Computed values

compound, symmetry, measured, theory, result
MgS4, C2, -, HSE06, calculated min. direct gap 3.47 eV
antiperovskite AgMn3N, Pm-3m, -, r2SCAN, net magnetization 2.19 μ_B/atom
GaInBi2O6, Pm, -, r2SCAN+rVV10, V/N 14.2 Å^3/atom
Co2Np, R3m, -, r2SCAN, compression modulus 110 GPa
MnPa2Si5, Amm2, -, r2SCAN, heat of formation -0.42 eV atom⁻¹
CuLuS2, Cm, CuLuS2 (Pnma): volume 20.06 Å³/atom (diffraction), r2SCAN, V/N 19.7 Å^3/atom
CoLaGe, I4_1md, CoLaGe (P4/nmm): volume 20.60 Å³/atom (diffraction), PBE, V/N 21.1 Å^3/atom
Ir2ScKO6, C2/m, -, r2SCAN, calculated density 6.15 g/cm3; decomposition energy (negative if stable) 95 meV atom⁻¹; cohesive energy 5.31 eV atom⁻¹